Computed values

tetragonal InCuPt₂ [P4/mmm, no. 123] | r2SCAN | ρ: 15.31 g/cm³ | energy above the lowest-energy combination of other phases: 9 meV atom⁻¹ | cohesive energy of the solid: 4.84 eV per atom | density of states at the Fermi level: 0.26 per eV per atom
tetragonal GaCo₂Nb₂Sb [I4̄2d, no. 122] | HSE06 | calculated energy gap: 1.26 eV
KHBPO5 [P1] | r2SCAN | ρ: 2.66 g/cm³ | energy above the lowest-energy combination of other phases: 10 meV atom⁻¹ | cohesive energy of the solid: 5.26 eV per atom
Li5Zn2Si [P-6m2] | PBE | formation energy per atom: -0.14 eV per atom
Rb3AgC4 [R-3m] | r2SCAN | net magnetization: 0.00 μ_B/atom
trigonal Fe₂Cs₃Cl₉ [P3̄m1, no. 164] | r2SCAN+U+rVV10 fit to orders, Monte Carlo | Néel point from a spin-model fit to magnetic orders: 100 K; vs expt.: Fe2Cs3Cl9 (P63/mmc): Néel temperature = 5.4 K (roughly, by neutron diffraction, on a powder)
rhombohedral vanadium phosphorus triselenide (VPSe₃) [R3̄, no. 148] | HSE06+D3 | net magnetization: 0.00 μ_B/atom
orthorhombic HgTl₂S₂ [Cmce, no. 64] | rev-vdW-DF2 | mean atomic volume: 30.7 Å³/atom
cubic Ni₆TiSi [Fm3̄m, no. 225] | r2SCAN | shear modulus of elasticity: 108 GPa | elastic modulus: 280 GPa
CeIrSi [Pnma] | r2SCAN | energy above the lowest-energy combination of other phases: 23 meV atom⁻¹
orthorhombic tungstyl chloride (WO₂Cl₂) [Pnma, no. 62] | r2SCAN+rVV10 | mean atomic volume: 20.6 Å³/atom
orthorhombic osmium(IV) oxide (OsO₂) [Pmn2₁, no. 31] | r2SCAN | energy above the lowest-energy combination of other phases: 91 meV atom⁻¹ | density of states at the Fermi level: 0.25 per eV per atom
tetragonal RuBaSbF [P4/mmm, no. 123] | r2SCAN | ρ: 6.87 g/cm³ | energy above the lowest-energy combination of other phases: 24 meV atom⁻¹ | cohesive energy of the solid: 4.85 eV per atom | density of states at the Fermi level: 0.28 per eV per atom
rhombohedral Cu₄CaP₂ [R3̄m, no. 166] | HSE06 | mean atomic volume: 15.1 Å³/atom
double perovskite La₂LiSbO₆ | PBE | net magnetization: 0.00 μ_B/atom
monoclinic Hf₄Lu₂O₁₁ [Cm, no. 8] | r2SCAN | formation energy per atom: -3.77 eV per atom